Simulation summary

compound & space group & system & theory & remark & result & expt. \\
\hline
Bi$_6$MgO$_8$(SO$_4$)$_2$ & C2 & $\mathrm{Li_{Mg}}$ & DD-RSH-CAM & - & trap level E$_t$ − E$_v$ (+/0) 0.92 eV; trap depth E$_c$ − E$_t$ (+/0) 4.44 eV; trap level E$_t$ − E$_v$ (0/-) 1.71 eV; trap depth E$_c$ − E$_t$ (0/-) 3.65 eV & - \\
La2Zr2O5Se2 & I4/mmm & (001) surface, ending in Se over La, from the bulk band edges & r2SCAN & - & valence band maximum below the vacuum level 6.11 eV & - \\
Ga0.25Sc0.75TaO4 & P2/c & random alloy & r2SCAN & - & E$_{mix}$ 6.7 meV/atom; regular-solution interaction parameter 0.214 eV per shared site; volumetric mass density 7.20 g/cm3; volume in excess of the Vegard's law prediction 0.0 % & - \\
Pt$_2$AsTe & R3m & - & r²SCAN+rVV10 & - & formation energy -0.30 eV/atom & - \\
zinc dibromide (ZnBr$_2$) & I4$_1$/acd & $\mathrm{Va_{Br}}$, 32g (0.01, -0.0, 0.88) & HSE06 & - & trap level E$_t$ − E$_v$ (+/-) 2.88 eV; trap depth E$_c$ − E$_t$ (+/-) 1.63 eV & - \\
thorium nitride fluoride (ThNF) & R$\bar{3}$m & $\mathrm{Th_{i}}$ & DD-RSH-CAM & further charges may be stable & trap level E$_t$ − E$_v$ (4+/3+) 1.77 eV; trap depth E$_c$ − E$_t$ (4+/3+) 2.16 eV; trap level E$_t$ − E$_v$ (3+/2+) 1.81 eV; trap depth E$_c$ − E$_t$ (3+/2+) 2.13 eV; trap level E$_t$ − E$_v$ (2+/+) 2.63 eV; trap depth E$_c$ − E$_t$ (2+/+) 1.30 eV & - \\
burpalite (Na$_2$CaZrSi$_2$O$_7$F$_2$) & - & $\mathrm{N_{O}}$, 4e Wyckoff site, (x, y, z) = (0.13, 0.65, 0.84) & r²SCAN with HSE06 band edges & - & E$_{ZPL}$ (electron capture, initial charge 0) 4.24 eV; Franck–Condon shift for electron capture at charge 0 1.59 eV; avg. phonon energy (e⁻ capture at q = 0) 78 meV; lower bound on the Huang–Rhys factor S for electron capture in charge state 0 20.4; classical barrier for electron capture by multiphonon emission at a center of charge 0 1.11 eV; emission maximum assuming radiative electron capture by a center of charge 0 2.65 eV & - \\
YCuO$_3$(010) surface & Pnma & a half-occupied layer of Cu termination above O & r2SCAN & - & average surface energy 1.80 J m-2; E − E$_{VBM}$ of occupied surface states 0.29 eV; average isotropic surface stress (positive = tensile) 0.3 N/m & - \\
ordered CuIn$_{0.5}$Al$_{0.5}$Se$_2$ & I$\bar{4}$2m & $\mathrm{Mg_{In}}$, at the allowed chemical potentials that minimize its formation energy & r²SCAN with HSE06 band edges & - & E$_f$(q = 0, E$_F$ = E$_{VBM}$) 0.64 eV; E$_f$(q = -1, E$_F$ = E$_{VBM}$) 0.72 eV & - \\
Al$_{0.077}$Sc$_{0.923}$N & Fm$\bar{3}$m & disordered solid solution & r2SCAN & - & formation energy -2.09 eV/atom & - \\
CaIrIn2Ga2 & Pmma & (101) surface, ending in half a plane of Ga over Ca & r2SCAN & - & E$_{vac}$ − E$_F$ 3.82 eV & - \\
ordered CuAlTe$_{1.5}$S$_{0.5}$(110) surface & C2 & Te termination above Al, from the bulk band edges & r²SCAN+rVV10 & - & EA 3.91 eV & - \\
AgInS2 & R-3m & Er on Ag's site, in the growth that favours it most & r²SCAN with HSE06 band edges & further charges may be stable & energy of defect formation with the Fermi level at the gap centre -0.13 eV & - \\
Sc$_4$GeTe$_3$(100) surface & I4/mmm & Sc$_4$GeTe$_3$ termination above Sc$_4$GeTe$_3$ & r2SCAN & - & mean in-plane tensile surface stress 1.7 N/m & - \\
Sr$_2$CrN$_3$ & P$\bar{1}$ & $\mathrm{S_{N}}$, Wyckoff position 2i (0.13, 0.35, 0.74) & r²SCAN with HSE06 band edges & - & E$_{ZPL}$ (electron capture, initial charge +1) 1.06 eV; Franck–Condon shift for electron capture at charge +1 0.38 eV; avg. phonon energy (e⁻ capture at q = +1) 70 meV; lower bound on the Huang–Rhys factor S for electron capture in charge state +1 5.4; classical barrier for electron capture by multiphonon emission at a center of charge +1 0.31 eV; emission maximum assuming radiative electron capture by a center of charge +1 0.69 eV & - \\
K$_2$GeAs$_2$ & Ibam & $\mathrm{C_{As}}$ & r²SCAN+rVV10 with HSE06 band edges & - & zero-phonon energy for hole capture at a centre of charge -1 0.87 eV; lattice relaxation energy for hole capture by the -1 charge state 0.30 eV; ⟨ħω⟩ (h⁺ capture, initial q = -1) 32 meV; HR factor S, lower limit (h⁺ capture, charge state -1) 9.4; classical hole capture barrier (q = -1) 0.26 eV; emission peak energy for radiative hole capture in charge state -1 0.56 eV & - \\
Y$_2$Ru$_3$Ir(10$\bar{1}$0) surface & P6$_3$/mmc & Y$_2$Ru termination above 2 Ru & r2SCAN & - & E$_{vac}$ − E$_F$ 3.15 eV & - \\
IGZO (InGaZnO$_4$) & P2/m & nearest-neighbor $\mathrm{Mg_{Zn}}$–$\mathrm{Va_{In}}$ pair, ordered alloy & r2SCAN & Mg_Zn–v_In(-3) can rearrange into a lower defect; Mg_Zn–v_In can rearrange into a lower defect & ΔE relative to the closest pair (lowest found, q = -3, d = 4.85 Å) -0.02 eV; ΔE relative to the closest pair (lowest found, q = -3, d = 4.86 Å) -0.01 eV & - \\
sodium lutetium sulfide (NaLuS$_2$) & R$\bar{3}$m & $\mathrm{Va_{Na}}$ & HSE06 & further charges may be stable & trap level E$_t$ − E$_v$ (+/-) 0.27 eV; trap depth E$_c$ − E$_t$ (+/-) 3.01 eV & - \\
LN-type zinc metatitanate & - & $\mathrm{Al_{Zn}}$ & r²SCAN with HSE06 band edges & further charges may be stable & unpaired electron count at charge +1 0.00; unpaired electron count at charge 0 1 & - \\
Pd$_5$SbAs(001) surface & P4/mmm & 2 Pd termination above As & r2SCAN & - & E$_{vac}$ − E$_F$ 4.96 eV & - \\
calcium zirconium oxide (CaZrO$_3$) & R$\bar{3}$c & (10$\bar{1}$4) surface plane, O termination above CaZrO, from the bulk band edges & HSE06 & - & valence band maximum below the vacuum level 7.14 eV & - \\
YCu$_2$Sn$_2$(100) surface & P4/nmm & YCu$_2$Sn$_2$ termination above YCu$_2$Sn$_2$ & r2SCAN & - & outward relaxation of surface Y atoms relative to the slab center -0.34 angstrom; outward relaxation of surface Cu atoms relative to the slab center -0.11 angstrom; outward relaxation of surface Sn atoms relative to the slab center 0.28 angstrom & - \\
chalcopyrite zinc silicon phosphide & I$\bar{4}$2d & $\mathrm{P_{i}}$, at the allowed chemical potentials that minimize its formation energy & r²SCAN with HSE06 band edges & - & E$_f$(q = +3, E$_F$ = E$_{VBM}$) 2.86 eV; E$_f$(q = +2, E$_F$ = E$_{VBM}$) 2.40 eV; E$_f$(q = +1, E$_F$ = E$_{VBM}$) 2.56 eV; E$_f$(q = 0, E$_F$ = E$_{VBM}$) 3.51 eV; E$_f$(q = -1, E$_F$ = E$_{VBM}$) 4.86 eV & - \\
Si2TeSe3 & Cm & (40-1) surface, ending in Se over Te, from the bulk band edges & r²SCAN+rVV10 & - & valence band maximum below the vacuum level 5.54 eV & - \\
MgPdPt$_2$O$_6$ & Cmmm & $\mathrm{Al_{Mg}}$ & HSE06 & further charges may be stable & trap level E$_t$ − E$_v$ (+/0) 1.77 eV; trap depth E$_c$ − E$_t$ (+/0) 0.39 eV & - \\
ordered In$_{1.5}$Al$_{0.5}$O$_3$ & R$\bar{3}$ & $\mathrm{Mg_{In}}$ & r²SCAN with HSE06 band edges & - & emission bandwidth at 300 K for electron capture by a center of charge 0 0.65 eV & - \\
Y$_3$ScIn$_{12}$(001) surface & P4/mmm & ScIn termination above 2 In and, on the other side, 2 In termination above YIn, 2 In, YIn, 2 In and YIn & r2SCAN & - & average surface energy 0.84 J m-2; average isotropic surface stress (positive = tensile) 1.7 N/m & - \\
SrBiS2F & P4/nmm & - & r²SCAN+rVV10 & - & volume 22.6 Å³/atom & volume 22.98 Å³/atom (300 K, diffraction) \\
β-nickel pyroarsenate(010) surface & - & Ni termination above 2 O & r²SCAN+U & - & local magnetic moment of the topmost Ni atoms 1.63 μ_B & - \\
Sr$_3$AlP$_3$ & Cmce & $\mathrm{Va_{Sr}}$, 8f (0, 0.17, 0.15) & r²SCAN+rVV10 with HSE06 band edges & - & trap level E$_t$ − E$_v$ (-/2-) 0.69 eV; trap depth E$_c$ − E$_t$ (-/2-) 1.10 eV & - \\
BaPt5 & P6/mmm & (10-11) surface, ending in half a plane of Pt over Pt and Pt & r2SCAN & - & E$_{vac}$ − E$_F$ 4.83 eV & - \\